Computed values

With r²SCAN+rVV10, we obtain for AuBi2CuK4 (C2/m) a volume of 33.5 Å³ per atom.

Calculations on BF4IMg (P3) with r2SCAN yield a volume of 18.7 Å³ per atom.

Calculations on hexagonal Na3P (P63/mmc) with r²SCAN+rVV10 yield a volume of 22.8 Å³ per atom. Experimentally, Na3P (P63/mmc) has a volume of 23.32 Å³/atom (165 K, diffraction).

Calculations on Ba4Cu2O9Tl2 (Pmmm) with r2SCAN yield a volume of 17.1 Å³ per atom.

Calculations on Cu4KS3 (P4/mmm) (without spin polarization) with r2SCAN yield a volume of 17.3 Å³ per atom.

Calculations on Ca2Ge2O7Zn (P-421m) with r2SCAN yield a volume of 13.6 Å³ per atom. In experiments on Ca2Ge2O7Zn (P-421m), the volume is 13.66 Å³/atom (diffraction).

Calculations on (ClOF3)2(Cl2) (P-1) with r²SCAN+rVV10 yield a volume of 17.1 Å³ per atom.

Calculations on MgSn6V6 (P6/mmm) with r2SCAN yield a volume of 18.4 Å³ per atom.

With r2SCAN, we obtain for F6Rb2S (Pc) a volume of 18.6 Å³ per atom.

With r²SCAN+U, we obtain for CsVMoCl6 (P3m1) a volume of 31.7 Å³ per atom.

Calculations on CeRhSi (Pnma) with r2SCAN yield a volume of 18.5 Å³ per atom.

With PBE, we obtain for TaVOs4Ga2 (P4/mmm) a volume of 14.6 Å³ per atom.

Calculations on Rb2PdUO5 (P4/mmm) with r²SCAN+rVV10 yield a volume of 16.0 Å³ per atom.

Calculations on Pb3PtSr (I4mm) with r2SCAN yield a volume of 29.3 Å³ per atom.

With r2SCAN, we obtain for monoclinic AgO a volume of 13.6 Å³ per atom. When it is measured, the volume is 13.25 Å³/atom (diffraction).

With r2SCAN, we obtain for OsSeSn (Pmn21) (without spin polarization) a volume of 19.7 Å³ per atom.

With r²SCAN+rVV10, we obtain for Cl3HgK (P4/mmm) a volume of 26.3 Å³ per atom.

With r2SCAN, we obtain for NdOs2P2 (I4/mmm) a volume of 17.2 Å³ per atom.

Calculations on AsP3Y4 (R-3m) with r2SCAN yield a volume of 23.4 Å³ per atom.

With HSE06, we obtain for BaSrScNbO6 (I-4) a volume of 13.5 Å³ per atom.

Calculations on AlLi3 (P63/mmc) (without spin polarization) with r2SCAN yield a volume of 17.4 Å³ per atom.

With r²SCAN+rVV10, we obtain for LiMnO2 (Pmmn) a volume of 9.0 Å³ per atom. Experimentally, it has a volume of 9.17 Å³/atom (diffraction).

With r2SCAN, we obtain for AlH6Li2Na (R3) a volume of 9.2 Å³ per atom.

Calculations on BaHg2Pd (Cmcm) with r2SCAN yield a volume of 26.0 Å³ per atom.